Calculated properties

Compound	experimental value	Theory	Remark	Compression modulus [GPa]
spinel cadmium chromium selenide	bulk modulus = 81 GPa (powder, 300 K, synchrotron XRD in helium)	revPBE+D3	D3 may have made this false	78